Simulation summary

With DFT-HSE06, we obtain for Sr2AlTaO6 (I4/m) (on the lattice of Sr2AlBiO6) (remark: doubtful; without LO-TO splitting) a highest Γ-point phonon frequency of 823 cm-1.
Calculations on CaPbSeO6 (P312) with DFT (LDA) yield a K0 of 108 GPa.
With DFT-r2SCAN, we obtain for Zn4GeSe5 (I4) a computed smallest direct gap of 1.384 eV.
With DFT-PBEsol, we obtain for YScAl2N4 (C2/m) (+1.5% biaxial strain in the (001) plane) a computed band gap of 0.70 eV.
Measurements on Fe0.25Co0.25Ni0.25Pt0.25 (alloy, Fm-3m) find a saturation moment per atom of 1.456 μB (50 K, isothermal magnetization curve). Calculations on FeCoNiPt (Pmmm) with MVS yield a magnetization M of 1.53 μ_B/atom.
Calculations on Cs3La3S3Te2Se (Cm) with SevenNet-0 (machine-learned potential) yield a K0 of 24 GPa.
With DFT-PBEsol, we obtain for CuYTe2 (R3m) a ΔEf of -0.59 eV per atom.
Calculations on CrGaNbVO8 (Cm) with PBEsol+U yield a largest local spin magnetic moment μ_spin of 2.973 μB.
With DFT-r2SCAN, we obtain for MgTiTeO6 (P312) (remark: without LO-TO splitting) a highest Γ-point phonon frequency of 687 cm-1.
With DFT-r2SCAN, we obtain for Sr2Ni2Ru2Si3Ge (C2) a unit-cell edge length a of 5.707 Å, a length of lattice vector b of 10.88 Å, a lattice parameter c of 5.709 Å, a D_calc of 6.104 g/cc, a mean nearest-neighbour distance of 2.509 Å and a lattice angle β of the conventional cell of 90.16 °.
With DD-r²SCANH+SOC, we obtain for LaTaO4 (I4_1/a) a computed smallest direct gap of 7.533 eV.
With DFT-PBEsol, we obtain for Pd2In3 (P-3m1) (remark: doubtful: the k-mesh, or the interpolation on it, may be too coarse; without LO-TO splitting) a highest Γ-point phonon frequency of 179 cm-1.
Calculations on TaMo5 (P2/m) with LDA (VWN) yield a D(E) averaged from about 0.2 eV below to about 0.2 eV above EF of 0.512 states/eV per atom.
Calculations on Ti2InN (R-3m) (on the lattice of Hf2InN) with DFT-PBEsol (remark: without LO-TO splitting) yield a highest Γ-point phonon frequency of 536 cm-1.
With DFT-HSE06, we obtain for Cs3TeO3F3 (R3) a computed band gap of 4.78 eV.
When unstrained ZnS (2H, P63mc) is measured, the band gap is 3.91 eV (2 K, gap at Gamma). With WC, we obtain for wurtzite ZnS (P6_3mc) (-1.5% uniaxial strain along [1-100]) a computed smallest direct gap of 2.083 eV.
Calculations on Y2PdCdAl4 (Amm2) with HSEsol yield a computed band gap of 0.00 eV.
Calculations on Ag2Ga2SeSTe2 (C2) (+1% biaxial strain in the (001) plane, other dimensions held) with DFT-PBEsol yield a lowest q = 0 optical phonon frequency ν_opt (minus sign if imaginary) of 24.73 cm-1.
Measurements on BiSeI (Pnma) find a highest zone-centre phonon of 181 cm⁻¹ (film, Raman). With vdW-DF-cx, we obtain for BiSeI (P6_3mc) (remark: without LO-TO splitting) a highest Γ-point phonon frequency of 180 cm-1.
Calculations on BaNiSO (Cmcm) with DFT-PBEsol yield a cell volume per atom of 17.7 Å3/atom.
With DFT-HSE06, we obtain for Fe2CoPd3 (P2/m) a computed band gap of 0.00 eV.
Calculations on half-Heusler NbCoGe with PBEsol+DMFT yield a long-time d-shell moment in the paramagnet (maximum over sites) of 0.038 μB and a maximum short-time (τ = 0) d-shell moment of 1.717 μB.
With rMS-RPBEl, we obtain for ordered MgS0.25Te0.75 (Cm) (-2% biaxial strain in the (001) plane) a ΔE vs. the undeformed cell of 4.101 meV atom⁻¹ and a half-trace of the in-plane stress tensor (compression negative) of -1.037 GPa.
Calculations on Mo2Pt2Se7Te (P3m1) (on the lattice of Zr2Pt2Se7Te) with DFT (LDA) yield a magnetization M of 0.00 μ_B/atom.
With r²SCAN+SOC, we obtain for Zr2InZn (P4/mmm) a ΔEf of -0.35 eV per atom.
Calculations on WPt2 (I4/mmm) with r²SCAN-L yield a D(E) averaged from about 0.2 eV below to about 0.2 eV above EF of 0.596 states/eV per atom.
Calculations on Sr2Ag2Al (Immm) with DFT-HSE06 yield a θD from elastic constants of 198.9 K.
Calculations on K3RbSnGeAs4 (P1) with DFT (LDA) yield a me* of 0.14 m_e.
With DFT-r2SCAN, we obtain for Mg2Y2ZnAu3 (I4mm) a cell volume per atom of 20.3 Å3/atom.
With PET-OMat-S (machine-learned potential), we obtain for TiMo7 (P4/mmm) a lowest q = 0 optical phonon frequency ν_opt (minus sign if imaginary) of 144.9 cm-1.
With DFT-PBEsol, we obtain for CaAu4Sb2 (R-3m) a D(E) averaged from about 0.2 eV below to about 0.2 eV above EF of 0.210 states/eV per atom, an elastic tensor component C11 of 109.9 GPa, an elastic tensor component C12 of 99.80 GPa, an elastic tensor component C13 of 34.20 GPa, an elastic tensor component C33 of 68.92 GPa and an elastic tensor component C44 of -0.98 GPa.
Calculations on Ba2AlAsO6 (Fm-3m) with rSCAN (remark: doubtful) yield an orientationally averaged effective hole mass (harmonic average) of 1.049 m_e.